First-principles data

DFT-PBEsol run on tungsten titanium oxide (WTi3O8) (#21), ε_biax = -1.5% in the (010) plane finished: lattice constant a = 5.358 Å, lattice constant b = 9.735 Å, lattice constant c = 5.361 Å, density = 5.409 g/cm³, mean distance to the nearest neighbour = 1.931 Å, shortest distance from O to its first shell of neighbours = 1.909 Å
DFT (LDA) run on SnMoS2Se2 (#187), P = 6 GPa finished: theoretical band gap = 0.00 eV
DFT-PBE run on hafnium molybdenum oxide (HfMoO5) (#6), ε_biax = -3% in the (001) plane finished: volume = 13.4 Å³/atom
MACE-MPA-0 (machine-learned potential) run on LaAgTi2O6 (P4/mmm) finished: shear modulus (Hill average) = 82.41 GPa, Young's modulus (Hill average) = 216.5 GPa, elastic constant C11 = 320.2 GPa, elastic constant C12 = 110.4 GPa, elastic constant C13 = 142.0 GPa, elastic constant C33 = 310.9 GPa
DFT-PBEsol run on ThCr2Si2-type Co2LaP2 finished: density = 6.882 g/cm³, mean distance to the nearest neighbour = 2.371 Å, lattice constant a = 3.726 Å, lattice constant c = 11.08 Å, mean distance from the La site to its 22 nearest neighbours = 3.372 Å [lab value: a = 3.814, c = 11.041 Å (tetragonal layered ThCr2Si2-type, powder, diffraction)]
DFT-PBE run on cadmium mercury zinc sulfide (Cd2HgZnS4) (#156), under uniaxial strain of -1% in the [11-20] direction finished: theoretical smallest direct gap = 0.539 eV
DFT-PBE run on WN (tungsten mononitride) (#186) finished: lowest optical phonon at the zone centre (negative if imaginary) = 84.91 cm⁻¹
r2SCAN+rVV10 run on indium gallium aluminum nitride (In2Ga3AlN6) (#156) finished: theoretical band gap = 0.89 eV
DFT (LDA) run on InNbO4 (indium niobate) (#115), P = 2 GPa finished: theoretical band gap = 1.97 eV
DFT-r2SCAN run on Fe2CoNi5 intermetallic (#47) finished: density of states within about 0.2 eV of the Fermi level = 0.410 states/eV per atom, spin polarisation near the Fermi level = -29.09 %, largest spin moment on one atom = 3.146 μB
optB88-vdW run on cadmium mercury zinc sulfide (Cd3HgZn2S6) (#156) finished: hole mass (harmonic mean over directions) = 0.349 m_e
DFT-PBE run on gallium aluminum nitride (GaAlN2) (#156), ε_biax = +2.4% in the (0001) plane finished: volume = 11.7 Å³/atom